Computed values

- magnesium molybdate (space group #141): DFT-LDA m_h* (harmonic average over directions) 3.624 mₑ
- InCuO (space group #95): DFT (PBEsol) bulk modulus B_0 49 GPa
- lithium niobite (LiNbO2), (11-20) biaxial strain, ε = +2%: LDA (VWN) calculated band gap 1.46 eV
- RbInTi2O6 (space group #121), under an applied pressure of 4 GPa: PW91 calculated smallest direct gap 1.618 eV
- B2 TiPt: DFT (PBE) V/N 16.0 Å³ per atom [lab value: volume = 16.26 Å³/atom (diffraction)]
- Si4C3Ge (space group #156): r²SCAN+rVV10+SOC (remark: doubtful: it includes the strain energy of another functional's geometry) ΔH_f 0.03 eV per atom
- Hf5MoC4 (space group #164): vdW-DF-cx DOS within ~0.2 eV of E_F 0.374 states/eV per atom
- high-temperature hexagonal cesium copper trichloride (space group #194), under an applied pressure of 2 GPa: DFT (PBE) calculated band gap 0.00 eV [lab value: CsCuCl3 (hexagonal, P6122): optical gap = 2.2 eV (film, 298 K, direct, UV-Vis Tauc plot)]